lithium zinc phosphide (LiZnP) [F-43m] by PBE → volume per atom 15.9 Å³ per atom [lab value: volume 16.08 Å³/atom (diffraction)]
Ti2TaPd3Ge3 [Amm2] by SevenNet-0 (machine-learned potential) → volume per atom 16.0 Å³ per atom